- monoclinic Tl$_2$Te (space group C2/c, no. 15): revPBE+D3 V/N 32.6 A^3/atom [experimental value: volume 32.68 Å³/atom (293 K, diffraction)]
- orthorhombic CsSnI$_3$ (space group Pnma, no. 62): optB88-vdW (remark: it relaxed far from the starting structure) V/N 46.1 A^3/atom [experimental value: volume 43.59 Å³/atom (300 K, diffraction)]
- ZnAs2 (space group P21/c): BEEF-vdW unit-cell edge length a 9.462 Å, b-axis lattice constant 7.846 Å, c lattice constant 8.201 Å, unit-cell angle β 102.52 deg [experimental value: a = 9.287, b = 7.691, c = 8.01 Å (X-ray diffraction, on the paper's own axes)]
- hexagonal Re$_2$C (space group P6$_3$/mmc, no. 194): MS2 K$_0$ 435 GPa [experimental value: bulk modulus 375 GPa (single crystal, single-crystal XRD under compression)]
- hexagonal perovskite Ba$_5$Nb$_4$O$_{15}$: r2SCAN+rVV10 formation enthalpy -3.28 eV/atom
- hexagonal Hg$_3$AsS$_4$Cl (space group P6$_3$mc, no. 186): SCAN V/N 24.8 A^3/atom
- Ta$_4$AlC$_3$ MAX phase: revTPSS isotropic shear modulus 159 GPa, orientation-averaged Young's modulus 394 GPa, orientation-averaged Poisson's ratio 0.239, elastic constant C$_{11}$ 479 GPa, elastic constant C$_{12}$ 139 GPa, elastic constant C$_{13}$ 148 GPa [experimental value: shear modulus 132 GPa (β, 413 MAX phase), Young's modulus 324 GPa, Poisson's ratio 0.23 (β)]
- triclinic K$_2$B$_4$O$_7$ (space group P$\bar{1}$, no. 2): AM05 unit-cell edge length a 6.524 Å, b-axis lattice constant 9.742 Å, c lattice constant 10.470 Å, angle between the b and c axes 89.21 deg, unit-cell angle β 77.42 deg, unit cell angle ∠(a, b) 78.93 deg
- cubic Pt (space group Fm$\bar{3}$m, no. 225): PBEsol unit-cell edge length a 3.918 Å [experimental value: a = 3.923 Å (cubic, 300 K)]
- rhombohedral Th$_3$N$_4$ (space group R$\bar{3}$m, no. 166): BEEF-vdW unit-cell edge length a 3.884 Å, c lattice constant 27.641 Å [experimental value: a = 3.871, c = 27.385 Å (Al4C3 type, 298 K, X-ray powder diffraction)]
- chalcopyrite CdSnAs$_2$ (space group I$\bar{4}$2d, no. 122): r2SCAN cohesive energy 2.72 eV/atom
- monoclinic K$_2$EuSiSe$_5$ (space group P2$_1$/c, no. 14), geometry optimized at the r²SCAN+rVV10 level: LC-ωPBE computed E$_g$ 6.91 eV [experimental value: band gap 2.0 eV (monoclinic)]
- orthorhombic CrC$_6$O$_6$ (space group Pnma, no. 62): vdW-DF-cx V/N 16.1 A^3/atom [experimental value: volume 14.88 Å³/atom (11 K, diffraction)]
- rhombohedral SbAs (space group R3m, no. 160): PBEsol formation enthalpy -0.01 eV/atom
- corundum-type Mg4Ta2O9 (space group P-3c1): r2SCAN cohesive energy 6.32 eV/atom
- CrB-type ScSi (space group Cmcm, no. 63): PBE+D3 formation enthalpy -0.92 eV/atom